First-principles data

crystal; symmetry; system; theory; result; observed
B2 NiAl; -; -; PBE; volume per atom 12.1 Å³ per atom; volume 11.96 Å³/atom (diffraction)
intermetallic W₇Re; C2/m, monoclinic; -; r²SCAN; "ρ 19.39 g/cm^3; average nearest-neighbor distance 2.732 Å; unit-cell parameter a 5.466 Å; lattice constant b 8.937 Å; β (conventional cell) 109.5 °; mean distance between the rhenium site and the 8 closest atoms 2.739 Å"; -
SnGeSiN₄; Cm, monoclinic; -; WC; hole conductivity effective mass (directional harmonic mean) 0.656 mₑ; -
Na₂NbSbO₆; R3̄, rhombohedral; R3̄-type order, 0% pairs of dissimilar atoms; MACE-MPA-0 (machine-learned potential); formation energy -2.19 eV per atom; -